At the GW (G0W0 from PBE) level, α-CsPbBr3 shows a calculated band gap of 2.68 eV.

At the SevenNet-l3i5 (machine-learned potential) level, ordered Mg0.5Zn0.5SiO3 in R3, no. 146 shows a lowest optical phonon at the zone centre (negative if imaginary) of 152.2 cm⁻¹.

At the SevenNet-0+D3(BJ) (machine-learned potential) level, half-Heusler TiNiGe in F-43m shows an energy of formation of -0.69 eV/atom.

At the PBEsol level, CoNi7Al8 in Pmmm, no. 47 ((001)-plane biaxial strain: +1%, cell clamped out of plane) shows a calculated band gap of 0.00 eV.

According to PBE, HfSiC2 in R3m, no. 160 (ε_biax = +2.25% in the (0001) plane) (remark: without LO-TO splitting) has a top optical phonon of 752 cm-1.

According to LDA, ordered PbSn0.5Ge0.5 in P-4m2, no. 115 (uniaxial strain ∥ [110]: -3%) has a density of states within about 0.2 eV of the Fermi level of 0.138 states/eV per atom, an energy relative to the unstrained cell of 3.506 meV/atom and a uniaxial stress, positive in tension of -1.135 GPa.

According to PBEsol, RhCo in P-6m2 (+3% biaxial strain in the (0001) plane, other dimensions held) has a lowest optical phonon at the zone centre (negative if imaginary) of 151.0 cm⁻¹.

At the r2SCAN level, CuPt-ordered GaAs0.5Sb0.5 shows a density of states within about 0.4 eV of the Fermi level of 0.035 states/eV per atom.

At the r2SCAN level, Sr2TiRuO6 in P4/mmm, no. 123 (remark: doubtful) shows an energy of formation of -2.76 eV/atom.

At the LDA level, rutile CrO2 (remark: doubtful: it includes the strain energy of another functional's geometry) shows an energy of formation of -2.22 eV/atom. As measured, it has a formation enthalpy of -598 kJ/mol (298 K).

At the PBE level, Pt2NiCuAl4 in Amm2 (+1.5% shear strain between [001] and [010]) shows a mean distance to the nearest neighbour of 2.569 Å, a shortest distance from Pt to its first shell of neighbours of 2.606 Å and a longest distance from Pt to its first shell of neighbours of 3.087 Å.

At the r2SCAN+D3(BJ) level, Al2Cu in I4/mmm, no. 139 (uniaxial strain ∥ [100]: +2%) shows a calculated band gap of 0.00 eV. In experiments on unstrained Al2Cu (Al2Cu type, I4/mcm), the band gap is 0 eV (a metal, no gap).

At the HSE06@PBE level, ordered Cd0.5Zn0.5WO4 in P2, no. 3 (uniaxial strain ∥ [010]: +3%, transverse dimensions constant) shows a calculated band gap of 4.66 eV.

At the GFN1-xTB (tight binding) level, zinc-blende Si0.5Ge0.5 in F-43m, no. 216 (remark: without LO-TO splitting) shows a top optical phonon of 332 cm-1. When Si0.5Ge0.5 (diamond-type random alloy, Fd-3m) is measured, the highest zone-centre phonon is 490 cm⁻¹ (film, 300 K, Raman scattering).

According to rev-vdW-DF2, Ge2BiSb3Te8 in Cm, no. 8 has a lattice constant a of 27.63 Å, a lattice constant b of 4.300 Å, a lattice constant c of 7.455 Å, a density of 6.552 g/cm³, a mean distance to the nearest neighbour of 2.998 Å and a β of the conventional cell of 95.20 °.

According to PBEsol, B20 CoSi in P2_13, no. 198 ((001)-plane biaxial strain: +3.6%, cell clamped out of plane) has an energy relative to the unstrained cell of 42.29 meV/atom and a mean in-plane stress, positive in tension of 16.26 GPa.